DFT results

At the r²SCAN level, Zr$_4$CuAu$_3$AlGa$_3$ in No. 160 shows a volume of 19.9 Å³ per atom. According to SevenNet-l3i5 (machine-learned potential), Ag$_2$SiS$_3$ in No. 14 has a volume of 22.2 Å³ per atom. At the r²SCAN level, Mg2Sc3Ni2 in Cmmm shows a volume of 19.5 Å³ per atom. According to r²SCAN, InBSb2 in P3m1 has a volume of 26.1 Å³ per atom. According to HSE06, LaScO3 in R-3c has a volume of 13.3 Å³ per atom. In the lab, LaScO3 (Pnma) shows a volume of 13.31 Å³/atom (diffraction). At the PET-OMat-S (machine-learned potential) level, Sn3C2Si7 in Cm shows a volume of 18.8 Å³ per atom. According to PBEsol, BaCaIrZn6 in P3m1 has a volume of 19.1 Å³ per atom. At the rev-vdW-DF2 level, Sb$_2$As$_2$Te$_3$ in No. 6 shows a volume of 29.1 Å³ per atom. According to r²SCAN, Ta$_2$Rh$_2$GaAl in No. 38 has a volume of 15.1 Å³ per atom. According to LDA, Pu$_4$BiSb$_3$ in No. 221 has a volume of 28.7 Å³ per atom. According to HSE06, Ni$_2$Co$_4$PdPt in No. 6 (remark: doubtful) has a volume of 13.0 Å³ per atom. According to r2SCAN+rVV10, FeNiGe in No. 189 has a volume of 12.4 Å³ per atom. According to r²SCAN, LiDySe$_2$ in No. 166 has a volume of 23.1 Å³ per atom. According to HSE06, Na3LiTi4Ir4Sn4 in P-43m has a volume of 16.2 Å³ per atom. At the PET-OMat-S (machine-learned potential) level, RhNi$_3$Pd$_2$ in No. 123 shows a volume of 13.0 Å³ per atom. At the SevenNet-l3i5+D3(BJ) (machine-learned potential) level, GaSeF in No. 58 shows a volume of 19.5 Å³ per atom.